Simulation summary

Within HSE06 hybrid DFT, PtGeTe (Pca21) (remark: doubtful: it includes the strain energy of another functional's geometry) is found to have a formation energy of -0.59 eV/atom. SrAs2S4 (P1) was studied in MACE-MPA-0 (machine-learned potential), where its bulk modulus equals 18 GPa. BaLaNSe (Pca21) was studied in PET-OMat-S (machine-learned potential), where its volume equals 30.9 Å³/atom. Within r2SCAN meta-GGA, neutral V_Pt in Pt2Pd7 (P-62m) (27-site supercell) is found to have a mean outward shift of the defect site's first shell of neighbours of -0.157 Å and a largest shift of a host atom of 0.774 Å. Within r2SCAN meta-GGA, a (0001)-oriented surface of Rh3Ga2Al2 (R-3m) (13.5 Å thick film) is found to have a density of states within about 0.2 eV of the Fermi level of 0.474 states/eV per atom. A (10-10)-oriented surface of HfMoSi (P-62m) (18.2 Å thick film) was studied in HSE06 hybrid DFT, where its computed band gap equals 0.00 eV. Within vdW-DF-C09, Cd2TaN3 (C2/m) (remark: doubtful: it includes the strain energy of another functional's geometry) is found to have a formation energy of -0.58 eV/atom. Pb substituting for Mg in SrMg2Rh2 (I4/mmm) (1 in 10) was studied in r2SCAN meta-GGA, where its density of states within about 0.4 eV of the Fermi level equals 0.393 states/eV per atom. SmNi3Ge3 (I4/mmm) was studied in r2SCAN meta-GGA, where its density of states within about 0.4 eV of the Fermi level equals 0.829 states/eV per atom, its spin polarisation near the Fermi level equals 43.62 % and its largest spin moment on one atom equals 5.491 μB. Within DFT (PBEsol), Cu3Si (Pm-3m) is found to have a density of states within about 0.2 eV of the Fermi level of 0.281 states/eV per atom and a mean Fermi velocity of 9.933 10⁵ m/s. Within HSE06 hybrid DFT, the (11-20) surface of RbGeVCl6 (P312) (13.0 Å film) is found to have a largest spin moment on one atom of 1.821 μB. Within DFT (PBEsol), Na3HoCl6 (P21/c) is found to have a volume of 24.6 Å³/atom. As measured, it has a volume of 25.39 Å³/atom (293 K, diffraction).